r²SCAN+rVV10 run on Si3Ge3N8 (space group R-3m) finished: atomic volume = 9.0 Å³/atom
TM run on Al3Ti4 (space group P6/mmm, no. 191) finished: atomic volume = 16.0 Å³/atom
r2SCAN meta-GGA run on YbCs2Cl4 (space group I4/mmm, no. 139) finished: atomic volume = 35.8 Å³/atom
r2SCAN meta-GGA run on Ba2AlNbO6 (barium aluminum niobate) (space group P4/mmm, no. 123) finished: atomic volume = 12.9 Å³/atom
SG4 run on Ca6Sn2O (space group Fm-3m) finished: atomic volume = 26.0 Å³/atom
r2SCAN meta-GGA run on Al2In3P2Sb3 (space group R3m, no. 160), +1.5% uniaxial strain along [1-100] finished: atomic volume = 29.1 Å³/atom
MACE-MPA-0 (machine-learned potential) run on GaCoMnW (space group I4/mmm, no. 139) finished: atomic volume = 12.8 Å³/atom
HSE06 hybrid DFT run on Cu2Rh4Zr3Hf3 (space group I4/mmm, no. 139) finished: atomic volume = 17.3 Å³/atom
PBEsol+D3 run on SnF4 (tin tetrafluoride) (space group I-43m, no. 217) finished: atomic volume = 13.0 Å³/atom; vs expt.: SnF4 (I4/mmm): volume 13.01 Å³/atom (diffraction)
PBEsol+D3(BJ) run on Mg7CaSe8 (space group F-43m, no. 216) finished: atomic volume = 26.8 Å³/atom
DFT (PBEsol) run on Pb2Mn (space group I4/mcm, no. 140) (remark: not the ground state) finished: atomic volume = 22.4 Å³/atom
optB86b-vdW+U run on Gd3CoSn (space group Pm-3m) finished: atomic volume = 26.8 Å³/atom